Calculated properties

Crystal & Symmetry & System & measured & Theory & Remark & Result \\
\hline
AuCoO2 & P6_3/mmc & - & - & PBEsol & - & lowest zone-centre optic mode frequency (negative when imaginary) 58.99 cm^-1 \\
H4NF-III & - & - & H4NF (P63mc): highest zone-centre phonon = 2876 cm⁻¹ (powder, Raman spectroscopy) & LDA & without LO-TO splitting & highest Γ-point phonon frequency 2981 cm^-1 \\
L12 FePd3 & Pm-3m & +3% biaxial strain in the (110) plane & - & LDA & - & atomic volume 14.1 Å3/atom \\
HfInSeS & R3m & - & - & r2SCAN & - & formation enthalpy -1.18 eV per atom \\
Cu2ZnSnS4 & I-42m & - & - & LDA+SOC & - & calculated energy gap 0.00 eV \\
MgHg2Sn2Se5 & R3m & - & - & PET-OMat-S (machine-learned potential) & - & formation enthalpy -0.42 eV per atom \\
InAsO3 & R3m & - & - & LDA & - & calculated energy gap 2.91 eV \\
SrIrZnGa & R3m & - & - & r2SCAN & - & crystal density 7.649 g/cm^3; ⟨dNN⟩ 2.679 Å; cell parameter a 4.333 Å; lattice parameter c 16.62 Å; mean distance between the iridium site and the 6 closest atoms 2.556 Å \\
PbCO2Cl & C2/m & - & - & r2SCAN & - & atomic volume 16.5 Å3/atom \\
Zr2Sn & I4/mcm & - & - & PBEsol & - & formation enthalpy -0.51 eV per atom \\
ordered InAs0.5P0.25Sb0.25 & I-4 & +2% biaxial strain in the (001) plane, other dimensions held & - & PET-MAD-S 1.6 (machine-learned potential) & - & lowest zone-centre optic mode frequency (negative when imaginary) 56.16 cm^-1 \\
GeS & P3m1 & +1% biaxial strain in the (0001) plane & unstrained GeS (Pnma): smallest direct gap = 1.7 eV (single crystal, 20 K, photoreflectance) & r2SCAN+rVV10 & - & calculated minimum direct energy gap 1.859 eV \\
CoAsS & Pmn21 & - & CoAsS (cobaltite, Pca21): band gap = 0.5 eV & HSE12s & - & calculated energy gap 1.12 eV \\
NbCu2 & Immm & - & - & PBEsol & - & formation enthalpy 0.12 eV per atom \\
ordered Sc0.75Al0.25N & Pm-3m & at 10 GPa & - & PBEsol on HSE06 bands + SOC & - & electron mobility averaged over all directions at room temperature 241.9 cm2/V·s; direction-averaged hole drift mobility at room temperature 163.3 cm2/V·s \\
ordered Ba0.75Ca0.25Se & P4/mmm & -4.5% uniaxial strain along [110] & - & r2SCAN & - & lowest zone-centre optic mode frequency (negative when imaginary) 31.46 cm^-1; average ε∞ 4.925; n∞ (orientational average) 2.219 \\